Computed values

When aluminum antimonate (P2$_{1}$/c) is calculated with B1WC, the theoretical direct band gap is 3.498 eV.

When HgBe$_{4}$SSe$_{4}$ (R3m) is calculated with HSE12s (remark: without LO-TO splitting), the maximum zone-center phonon frequency (no LO-TO splitting) is 631 1/cm.

When aluminum monoselenide (Fm$\bar{3}$m) is calculated with PBEsol+SOC, the DOS within ~0.2 eV of E$_{F}$ is 0.453 states/eV per atom and the average electron speed at the Fermi level is 8.673 10⁵ m/s.

We ran HSE06 on MgAs$_{2}$O$_{6}$ (C2/m) and found that its theoretical direct band gap is 4.855 eV.

When ScAgSe$_{2}$ (P2/m) is calculated with PBEsol, the conduction-band effective mass is 0.59 m0.

We ran HSE06 on beta-Cu2HgI4 (I-42m) (+3% uniaxial strain along [001]) and found that its a-axis length is 6.117 Å, its lattice constant c is 12.99 Å, its ρ$_{calc}$ is 5.704 g cm⁻³, its mean nearest-neighbour (NN) spacing is 2.674 Å, its shortest I nearest-neighbour distance is 2.646 Å and its longest I bond length in the first coordination shell is 2.841 Å. Experimentally, unstrained Cu2HgI4 (I-42m) has a = 6.067, c = 12.227 Å (298 K, powder neutron diffraction) and a density of 6.009 g/cm³.

We ran HSE06 on Sc$_{2}$FeRuIn$_{2}$ (Amm2) and found that its atomic volume is 17.7 Å^3/atom.

We ran vdW-DF-cx on Cu2SiTe3 (Cm) and found that its DOS within ~0.4 eV of E$_{F}$ is 0.184 states/eV per atom.

When Ca2Al2In (Immm) (on the lattice of Ca2Zn2In) is calculated with HSEsol, the DOS within ~0.2 eV of E$_{F}$ is 0.508 states/eV per atom.

We ran r2SCAN on Pd$_{8}$B$_{3}$C (P422) and found that its theoretical VBM–CBM gap is 0.00 eV.

We ran MS1 on zinc selenide (R3m) (-2% (0001) biaxial strain) and found that its theoretical VBM–CBM gap is 1.70 eV. When unstrained ZnSe (F-43m) is measured, the band gap is 2.67 eV (300 K, direct).

When La$_{2}$Sc$_{3}$P$_{4}$As (Imm2) (+0.8% (010) biaxial strain) is calculated with PBEsol, the theoretical VBM–CBM gap is 0.00 eV.